{"formula": "TiTaC2", "sg": "P63mc", "xc": "DFT (PBEsol)", "V/N [Å³ per atom]": 12.0}
{"formula": "InGaN2", "sg": "#115", "case": "uniaxial strain ε = +2% along [110]", "xc": "DFT (PBE)", "V/N [Å³ per atom]": 14.0}
{"formula": "pyrophanite (MnTiO3)", "sg": "R-3", "xc": "SevenNet-0 (machine-learned potential)", "V/N [Å³ per atom]": 11.2, "experimental value": "volume = 10.89 Å³/atom (diffraction)"}
{"formula": "TaWCO", "sg": "#156", "xc": "PET-OMAD-S (machine-learned potential)", "V/N [Å³ per atom]": 12.5}